First-principles data

PBEsol predicts that TaHfSi2 (Pmmn) has a volume of 16 Å³/atom.
SevenNet-l3i5 (machine-learned potential) predicts that MnCoNi6 (#166) has a volume of 11 Å³/atom.
SCAN gives hexagonal TaB2 (at 4 GPa) a volume of 9 Å³/atom. Measurements on TaB2 (P6/mmm) at ambient pressure find a volume of 8.90 Å³/atom (diffraction).
r2SCAN gives rock-salt BaTe (#225) a volume of 44 Å³/atom. Experimentally, it has a volume of 42.62 Å³/atom (diffraction).
LDA gives GeSi2N4 (#11) (+1% biaxial strain in the (001) plane) a volume of 11 Å³/atom.
PET-OMat-S (machine-learned potential) gives Zr3PtS8 (#166) a volume of 23 Å³/atom.
SCAN predicts that YAlO3 (R32) has a volume of 11 Å³/atom. In experiments on YAlO3 (P63/mmc), the volume is 12.34 Å³/atom (diffraction).
r2SCAN+rVV10 predicts that TiS2 (P-3m1) (+1.5% biaxial strain in the (0001) plane) has a volume of 20 Å³/atom. As measured, unstrained TiS2 (P-3m1) has a volume of 19.14 Å³/atom (diffraction).
PET-OMAD-S (machine-learned potential) gives YPd2Si2 (#139) a volume of 17 Å³/atom.
PBE predicts that CaPd2As2 (#139) (+1% biaxial strain in the (001) plane) has a volume of 20 Å³/atom.
LDA gives CdSiAsCl (#156) a volume of 24 Å³/atom.
r2SCAN gives cotunnite (PbCl2) (#62) (-1.6% uniaxial strain along [100]) a volume of 27 Å³/atom. As measured, unstrained PbCl2 (Pnma) has a volume of 25.91 Å³/atom (diffraction).
PBEsol predicts that hexagonal La2O2S (+2.4% biaxial strain in the (10-10) plane) has a volume of 20 Å³/atom. Experiment gives unstrained La2O2S (P-3m1) a volume of 19.70 Å³/atom (diffraction).
PBEsol predicts that CSe2 (#46) has a volume of 24 Å³/atom.
PBE gives In2AlAs3 (#156) a volume of 27 Å³/atom.
LAK gives TiTaC2 (#123) a volume of 11 Å³/atom.